Crystal, Space group, System, Functional, Remark, Result, measured
sulvanite-type copper tantalum sulfide, -, "Cu-site Mg, substituted fraction x = 1/12", DFT (PBEsol), -, unit cell dimension a 5.461 Å; average distance from the dopant site to its 4 nearest neighbors 2.461 Å; relative variation of the volume per atom 2.582 %, -
Au3Sc, P6_3/mmc, "(0001) slab, film 12.0 angstroms in thickness", DFT-LDA, doubtful: it includes the strain energy of another functional's geometry, specific surface energy 1.4 J m-2, -
CuNiCo, P3m1, "(11-20) slab, film 3.7 angstroms in thickness", DFT (PBE), -, work function φ 4.0 eV, -
CaCoAuAl9, P-6m2, "Ga substituting for Al (10-fold site), 1 in 18", DFT (PBE), -, density of states within about 0.4 eV of the Fermi energy 0.338 states/eV per atom, -
HfTiO4, P-421m, -, DFT-LDA, -, cell volume per atom 11 Å³/atom, -
CoVSi, Pnma, "(100) slab, film 5.9 angstroms in thickness", RPBE, -, work function φ 4.5 eV, -
NbTiO4, Pnc2, "(010) slab, film 7.0 angstroms in thickness", r2SCAN meta-GGA, doubtful: it includes the strain energy of another functional's geometry, specific surface energy 1.5 J m-2, -
AgPd3, I4/mmm, "(100) slab, film 5.8 angstroms in thickness", DFT (PBEsol), -, work function φ 5.1 eV, -
Cu5SbAsO10, P1, -, DFT (PBEsol), doubtful, cell volume per atom 12 Å³/atom, -
Pb2GeSi3C3Sn3, Cm, -, DFT (PBE), doubtful: the cell and its end members may not have kept one structure, enthalpy of mixing ΔH_mix from the Cm end members GeSiCSn and PbSiCSn 39.75 meV/atom, -
magnesium germanium nitride, P3m1, "(11-20) slab, film 8.0 angstroms in thickness", DFT (PBEsol), -, specific surface energy 1.2 J m-2, -
ordered Si0.75Ge0.25O2, C2, -, PW91, -, calculated largest eigenvalue gap in the neighborhood of the Fermi level 4.969 eV; calculated occupied-unoccupied gap 4.969 eV, -
Ni4Pd, R-3m, -, r2SCAN meta-GGA, -, density of states within about 0.2 eV of the Fermi energy 1.253 states/eV per atom; spin polarisation near the Fermi level -74.68 %; maximum local spin moment 0.881 μ_B, -
ordered K0.5Li0.5Ta0.5Nb0.5O3, R3, "K-site Ba, substituted fraction x = 1/4", DFT (PBEsol), doubtful, ΔE_sub -1.8 eV, -
RuMgN2, R3m, "neutral missing Mg atom, 28-atom cell, chemical potentials of the pure elements", DFT (PBE), -, E_f 2.9 eV, -
TaFeSe4, Cm, "two-dimensional (2D) nanosheet, 4-layer-thick film", r²SCAN+rVV10, doubtful, density of states within about 0.2 eV of the Fermi energy 0.240 states/eV per atom, -
orthorhombic tin monosulfide, Pnma, -, SevenNet-0 (machine-learned potential), -, cell volume per atom 26 Å³/atom, volume = 24.54 Å³/atom (diffraction)
GaMgN, P4/nmm, "(100) slab, film 6.3 angstroms in thickness", DFT (PBE), -, work function φ 3.6 eV, -
chalcopyrite SnMgAs2, -, "(110) slab, film 10.8 angstroms in thickness", DFT (PBEsol), -, specific surface energy 0.6 J m-2, -
SnVSe4, C2/m, "two-dimensional (2D) nanosheet, 1 monolayer", DFT (PBEsol), -, work function φ 5.4 eV, -
KRb3NiHgO4, Amm2, -, SevenNet-l3i5 (machine-learned potential), -, Hill-averaged shear modulus GH 12.94 GPa; E_VRH 33.28 GPa; Γ-point frequency of the computational cell's topmost phonon branch 778.2 cm-1; enthalpy of mixing ΔH_mix from the Amm2 end members KRb3Ni2O4 and KRb3Hg2O4 -2.965 meV/atom, -
NbWS4, P-6m2, "Br substituting for S (next to 3 W), 1 in 16", DFT (PBE), -, density of states within about 0.4 eV of the Fermi energy 0.359 states/eV per atom, -
NiPdGeSi, Pmc2_1, -, DFT (PBE), -, cell volume per atom 15 Å³/atom, -
WReS2Se2, Pm, -, PBE+D3(BJ), -, cell volume per atom 18 Å³/atom, -